| Compound | Symmetry | System | Theory | Remark | Result | expt. |
|---|---|---|---|---|---|---|
| AgBiO2 | P4mm | on the lattice of AuBiO2 | HSEsol | - | calculated band gap 1.00 eV | - |
| rutile FeF₂ | P4₂/mnm | (001) biaxial strain, ε = +2% | PBE+D2 | - | net magnetic moment 0.00 μB/atom | FeF2 (amorphous): saturation moment per atom = 1.3 μB (film, approximate; saturated at high field, below 21 K, magnetization) |
| Ga₂AlN₃ | P3m1 | - | MACE-MPA-0+D3(BJ) (machine-learned potential) | - | volume 11.1 Å³/atom | - |
| Ba₂NiNbO₆ | Fm-3m | - | DFT (r2SCAN) | - | largest spin moment on one atom 1.220 μB | - |
| ordered W₀.₇₅Mo₀.₂₅O₃ | P4mm | +1.5% (001) biaxial strain, out-of-plane dimension fixed | DFT (PBEsol) | doubtful | energy relative to the unstrained cell 9.620 meV/atom | - |
| β′-NbRu | - | under uniaxial strain of +1% in the [110] direction, other dimensions fixed | DFT (PBEsol) | - | density of states within about 0.2 eV of the Fermi level 1.167 states/eV per atom; mean Fermi velocity 4.605 10⁵ m/s; energy relative to the unstrained cell 1.219 meV/atom; uniaxial stress, positive in tension 3.313 GPa | - |
| CuPt-ordered Ga₀.₅Al₀.₅As | - | -1.5% [0001] uniaxial strain | DFT (PBEsol) | - | lowest optical phonon at the zone centre (negative if imaginary) 60.50 cm⁻¹ | - |
| monoclinic AlNbO4 | C2/m | +1% uniaxial strain along [100], other dimensions held | DFT (PBE) | doubtful | mean electron effective mass 1.45 m_e | - |
| Nb6CN5 | P2/m | - | DFT (PBEsol) | - | lattice constant a 5.381 Å; lattice constant b 3.101 Å; lattice constant c 7.616 Å; density 8.355 g/cm³; mean distance to the nearest neighbour 2.178 Å; β of the conventional cell 90.02 ° | - |
| PbZrO₃ | Pnma | - | SevenNet-0 (machine-learned potential) | - | energy relative to the Pbam structure 6.86 meV/atom | - |
| AuCuO | Cmme | P = 1.5 GPa | hybrid DFT (HSE06) | - | calculated smallest direct gap 1.393 eV | - |
| RuMoN | P4/nmm | lattice fixed to that of TaMoN | DFT (PBEsol) | doubtful | resistivity times mean free path, ρλ (along c) 23.03 10⁻¹⁶ Ω m² | - |
| alpha-Si₃N₄ | - | (0001) biaxial strain, ε = +0.5% | GFN1-xTB (tight binding) | - | energy relative to the unstrained cell 0.617 meV/atom; mean in-plane stress, positive in tension 1.756 GPa | - |
| β-H₂NiO₂ | - | - | r²SCAN+rVV10 | - | calculated band gap 2.54 eV | optical gap = 3.7 eV (approximate, p-type, discharged electrode material, optical absorption) |
| CdCr₂Se₄ spinel | - | - | WC | doubtful: it includes the strain energy of another functional's geometry | formation energy -0.56 eV/atom | - |
| ordered ZnSe₀.₄Te₀.₆ | I-4m2 | - | DFT (PBE) | - | lowest optical phonon at the zone centre (negative if imaginary) 40.85 cm⁻¹ | - |
| HfSiS | P4/nmm | - | DFT (PBEsol) | - | lattice constant a 3.503 Å; lattice constant c 7.911 Å; density 8.165 g/cm³; mean distance to the nearest neighbour 2.578 Å; shortest distance from Hf to its first shell of neighbours 2.628 Å; longest distance from Hf to its first shell of neighbours 2.764 Å | a = 3.52, c = 8 Å (tetragonal PbFCl type) |
| HfGeO₄ | Pmn2₁ | - | DFT (PBEsol) | - | hole mass (harmonic mean over directions) 1.726 m_e | - |
| MnCo₄Ni₃ | P-4m2 | - | DFT (PBEsol) | - | density of states within about 0.2 eV of the Fermi level 0.906 states/eV per atom; spin polarisation near the Fermi level -38.93 %; largest spin moment on one atom 2.979 μB | - |
| Heusler ZrCo2Sn | Fm-3m | - | DFT (r2SCAN) | - | calculated band gap 0.00 eV | - |
| Bi₃Te₂Se | P3m1 | - | PBE+D3(BJ) | - | volume 32.0 Å³/atom | - |
| WSnS₄ | P-6m2 | - | rev-vdW-DF2 | - | lowest optical phonon at the zone centre (negative if imaginary) 30.68 cm⁻¹ | - |
| rhombohedral LiNbO₃ | R3c | P = 6 GPa | DFT (r2SCAN) | doubtful | mean electron effective mass 1.11 m_e | - |
| CuZrH6 | R-3m | - | DFT (PBEsol) | - | density 5.235 g/cm³; mean distance to the nearest neighbour 1.852 Å; lattice constant a 3.252 Å; lattice constant c 16.70 Å; mean distance from the Cu site to its 8 nearest neighbours 1.902 Å | - |
| Cd₃S₂Se | I4/mmm | - | DFT-LDA | - | volume 20.0 Å³/atom | - |
| MgCdSSe | P3m1 | (10-10) biaxial strain, ε = +2.4% | DFT (PBE) | doubtful | mean electronic relative permittivity 5.501; long-wavelength refractive index (mean over directions) 2.345 | - |
| ordered Ta₀.₅Nb₀.₅P | Pmm2 | +1% [010] uniaxial strain | DFT (PBEsol) | - | lattice constant a 3.304 Å; lattice constant b 3.349 Å; lattice constant c 11.25 Å; density 8.963 g/cm³; mean distance to the nearest neighbour 2.516 Å; shortest distance from Nb to its first shell of neighbours 2.514 Å | - |
| BN | - | 2D slab, biaxial strain ε_∥ = +0.8% | DFT (PBE) | - | electron affinity 1.23 eV | - |
| ordered In₀.₈Ga₀.₂P | Imm2 | -3.6% [001] uniaxial strain | LAK | - | hole mass (harmonic mean over directions) 0.249 m_e | - |
| WTi₂VSi₄ | Pmm2 | - | SevenNet-l3i5 (machine-learned potential) | doubtful: it relaxed to a cell whose proportions differ from the given one's by over 8% | shear modulus (Hill average) 72.84 GPa; Young's modulus (Hill average) 192.4 GPa; Poisson's ratio (Hill average) 0.321; longitudinal speed of sound in a polycrystal 6.559 km/s; transverse speed of sound in a polycrystal 3.367 km/s; elastic Debye temperature 462.5 K | - |
| Ge₂SiN₄ | Cc | - | DFT (PBE) | - | volume 11.1 Å³/atom | - |
| gray antimony (Sb) | - | starting from the R-3m structure | DFT (PBE) | doubtful | density of states within about 0.4 eV of the Fermi level 0.186 states/eV per atom | - |